{"compound": "Ni12Sn3As", "space_group": "P4/mmm", "method": "r²SCAN", "calculated bandgap [eV]": 0.00}
{"compound": "BaPbAl4O8", "space_group": "Imm2", "method": "HSE", "calculated bandgap [eV]": 5.67}
{"compound": "C12H12N6O2", "space_group": "P21/c", "method": "HSE", "calculated bandgap [eV]": 3.90}
{"compound": "Fr2GdF6", "space_group": "P-62m", "method": "HSE", "calculated bandgap [eV]": 0.00}
{"compound": "CuInZrTe3", "space_group": "P21/m", "method": "HSE", "calculated bandgap [eV]": 0.22}
{"compound": "Mg14FeVO16", "space_group": "Pmmm", "method": "r²SCAN+U", "calculated bandgap [eV]": 2.53}
{"compound": "BaCuScSeS2", "space_group": "Cmcm", "method": "HSE", "calculated bandgap [eV]": 1.61}
{"compound": "Ni3PtO6", "space_group": "P21/c", "method": "HSE", "calculated bandgap [eV]": 0.00}
{"compound": "La(HSO4)3", "space_group": "P63", "method": "HSE", "calculated bandgap [eV]": 7.66}
{"compound": "CuMg31O32", "space_group": "P4/mmm", "method": "r²SCAN+U", "calculated bandgap [eV]": 1.80}
{"compound": "CaMg2Au2", "space_group": "I4/mmm", "method": "r²SCAN", "calculated bandgap [eV]": 0.00}
{"compound": "PuI2Br", "space_group": "Immm", "method": "HSE", "calculated bandgap [eV]": 2.38}
{"compound": "NaPbMnO4", "space_group": "Imma", "method": "r²SCAN+U", "calculated bandgap [eV]": 0.83}
{"compound": "C13H15ClO", "space_group": "P-1", "method": "HSE", "calculated bandgap [eV]": 3.51}
{"compound": "PtPaO5", "space_group": "C2/c", "method": "HSE", "calculated bandgap [eV]": 0.00}
{"compound": "TlCd(NO2)3", "space_group": "R3", "method": "HSE", "calculated bandgap [eV]": 3.85}
{"compound": "K2LiPdF6", "space_group": "I4/mmm", "method": "HSE", "calculated bandgap [eV]": 2.69}
{"compound": "Rb2Tl3GaBr6", "space_group": "C2/m", "method": "r²SCAN+rVV10", "calculated bandgap [eV]": 2.76}
{"compound": "rhombohedral BN", "method": "HSE", "calculated bandgap [eV]": 5.40, "lab value": "optical gap 5.95 eV (3-layer polytype, 8 K, micro-photoluminescence)"}
{"compound": "CsMnCl3", "space_group": "R-3m", "method": "HSE", "calculated bandgap [eV]": 5.37}
{"compound": "Mg2VO3(PO4)", "space_group": "Cm", "method": "HSE", "calculated bandgap [eV]": 4.66}
{"compound": "HfTcPtAl", "space_group": "F-43m", "method": "HSE", "calculated bandgap [eV]": 0.50}
{"compound": "WCo2Ni", "space_group": "P4/mmm", "method": "r²SCAN", "calculated bandgap [eV]": 0.00}
{"compound": "C16H15N3O5", "space_group": "P-1", "method": "HSE", "calculated bandgap [eV]": 2.61}